First-principles data

## FeNi3 (P2/m)
DFT-PBE results
magnetic moment per atom: 1.14 μ_B/atom
lab value: FeNi3 (Cu3Au type, Pm-3m): saturation moment per atom = 1.2 μB (ordered, approximate)

## ordered Al0.5Ga1.5NSb (Cm)
DFT-PBEsol results
density of states within about 0.2 eV of the Fermi energy: 0.213 states/eV per atom

## Mo2HfN3 (P-3m1)
DFT-PBE results
enthalpy of formation: -0.87 eV/atom

## WHfB (P3m1)
WC results
cell volume per atom: 14.5 Å3/atom

## In3GaP2As2 (Cm), +4.5% biaxial strain in the (001) plane
PET-OMAD-S (machine-learned potential) results
strain energy: 30.12 meV atom⁻¹
average in-plane stress (tensile positive): 4.007 GPa

## TiPbSr2O6 (I4/m)
DFT-PBEsol results
remark: doubtful
reciprocal of the direction-averaged inverse hole effective mass: 2.419 m_0

## Pt2Si (Fm-3m)
DFT-PBEsol results
cell volume per atom: 15.3 Å3/atom
lab value: Pt2Si (I4/mmm): volume = 15.49 Å³/atom (diffraction)

## GeGaSbTe4, freestanding sheet, in-plane strain: +3.6%, biaxial
DFT-PBEsol results
remark: doubtful
ionisation energy: 4.60 eV

## NiFe2 (Cmcm)
DFT-PBE results
cell volume per atom: 11.5 Å3/atom

## HfGeO4 (I-4m2), at 6 GPa
AM05 results
lowest zone-center optical phonon frequency (negative if imaginary): 150.9 cm-1

## Ta5WN6 (Pmm2)
DFT (LDA) results
remark: doubtful: it includes the strain energy of another functional's geometry
enthalpy of formation: -1.44 eV/atom

## B1 TaC
optB86b-vdW results
remark: without LO-TO splitting
maximum zone-center phonon frequency (no LO-TO splitting): 551 cm-1